{"compound": "Fe5Si3", "space_group": "R-3m", "method": "r²SCAN", "maximum magnetic moment on an individual atom [μB]": 2.87, "spontaneous magnetization [T]": 0.00, "abs((N_↑ − N_↓)/(N_↑ + N_↓)) at EF [%]": 0.00, "energy gain of the FM state over the most stable alternative spin configuration [meV per magnetic atom]": -21, "observed": "Fe5Si3 (Mn5Si3 type, P63/mcm): ordered moment = 1.05 μB (for Fe, one of two inequivalent Fe sites); Fe5Si3 (P63/mcm): saturation magnetisation = 0.75 T"}
{"compound": "Al16Rh7Hf6", "space_group": "Fm-3m", "method": "PBEsol+DMFT at 600 K with a fixed double counting", "spectral weight on magnetic ions normalised to the total at the poorer edge of the DMFT energy gap, assigned 0 if there is no gap or a broad band sets it [%]": 0.00}
{"compound": "Cu3CaGe4O12", "space_group": "Im-3", "system": "transition: Curie", "method": "HSE06 fit to orders", "Curie temperature TC in the mean-field approximation (energy-mapping method, HSE06) [K]": 7, "θCW (HSE06, fit to magnetic configurations) [K]": 7, "HSE06 spin-wave bandwidth from exchange constants fitted to magnetic orderings [meV]": 5, "Dsw (HSE06 energy mapping) [meV Å²]": 13, "observed": "Curie-Weiss temperature = 14.2 K (by a Curie–Weiss fit, on a polycrystal)"}
{"compound": "Co3Mn5", "space_group": "P4/mmm", "method": "r²SCAN", "G-modulus [GPa]": 90, "elastic modulus (E) [GPa]": 222}
{"compound": "Zn2SrO3", "space_group": "Immm", "method": "r²SCAN", "cell volume per atom [Å³/atom]": 12}
{"compound": "FeLiGeO4", "space_group": "Imma", "method": "r2SCAN+U", "crystallographic density Dx [g cm⁻³]": 4.65, "E_hull (compound itself excluded from the hull) [meV/atom]": 20}
{"compound": "Na3AlH6", "space_group": "P21/c", "method": "the RPA on a reaction (on r2SCAN's orbitals)", "RPA H2 removal energy averaged over the entire H2 content [eV per molecule]": 0.96}
{"compound": "HfTe", "space_group": "P4/nmm", "method": "rev-vdW-DF2", "ΔHf [eV atom⁻¹]": -0.7}
{"compound": "chalcopyrite MgSiP2", "space_group": "I-42d", "method": "diffusion Monte Carlo on cohesion (with LDA's fixed nodes)", "E_coh (DMC) [eV atom⁻¹]": 3.76}
{"compound": "Sr4PI5", "space_group": "C2/m", "method": "AFQMC on the volume (with the RPA's size correction)", "AFQMC bulk modulus [GPa]": 18.8, "AFQMC equilibrium volume [Å³/atom]": 40.02, "relative AFQMC correction to the equilibrium volume [%]": -4.0}
{"compound": "HfAl4O8", "space_group": "C2/m", "method": "r²SCAN", "crystallographic density Dx [g cm⁻³]": 4.94, "E_hull (compound itself excluded from the hull) [meV/atom]": 64, "cohesive energy Ec [eV atom⁻¹]": 6.70}
{"compound": "Al2CuMn", "space_group": "P4/mmm", "method": "r2SCAN+DMFT at 600 K with a fixed double counting, paramagnetic", "theoretical paramagnetic-phase band gap from dynamical mean-field theory [eV]": 0.0, "highest DMFT-calculated instantaneous local moment along the quantization axis [μB]": 2.75, "largest long-lived local moment along one axis in paramagnetic DMFT [μB]": 2.26}
{"compound": "Nb3CuKO9", "space_group": "Pnc2", "method": "r2SCAN+U", "remark": "the magnetic order is undecided", "maximum magnetic moment on an individual atom [μB]": 0.70, "spontaneous magnetization [T]": 0.03, "energy gain of the FM state over the most stable alternative spin configuration [meV per magnetic atom]": -1}
{"compound": "Tc2MoV8(31-1) slab", "space_group": "C2/m", "method": "r²SCAN", "surface energy σ [J m⁻²]": 3.2}
{"compound": "In4Nd3Li2(013) slab", "space_group": "Amm2", "method": "r²SCAN", "surface energy σ [J m⁻²]": 1.0}
{"compound": "Ag2I3Br(012) slab", "space_group": "P-1", "method": "r2SCAN+rVV10", "surface energy σ [J m⁻²]": 0.3}
{"compound": "LiSc2O3", "space_group": "C2/m", "method": "r²SCAN", "ΔHf [eV atom⁻¹]": -3.2}
{"compound": "ScCu3Ga2", "space_group": "P63/mmc", "method": "r²SCAN", "bulk modulus B [GPa]": 118}
{"compound": "angelellite (Fe4O11As2)", "system": "transition: Néel", "method": "HSE06 fit to orders, Monte Carlo", "T_N from exchange constants fitted to HSE06 energies of spin configurations [K]": 71}
{"compound": "YAu", "space_group": "Cmcm", "method": "r²SCAN", "ΔHf [eV atom⁻¹]": -1.0}
{"compound": "Ti3PtN2", "space_group": "P63/mmc", "method": "r2SCAN+DMFT at 600 K", "spectral weight on magnetic ions normalised to the total at the poorer edge of the DMFT energy gap, assigned 0 if there is no gap or a broad band sets it [%]": 0.00}
{"compound": "Ru2BiO6", "space_group": "P-31m", "method": "r²SCAN", "G-modulus [GPa]": 63, "elastic modulus (E) [GPa]": 166}
{"compound": "GaInAg2Te2Se2", "space_group": "C2", "method": "r²SCAN", "ΔHf [eV atom⁻¹]": -0.4}
{"compound": "Th2FeN3", "space_group": "Immm", "method": "r²SCAN", "cell volume per atom [Å³/atom]": 15}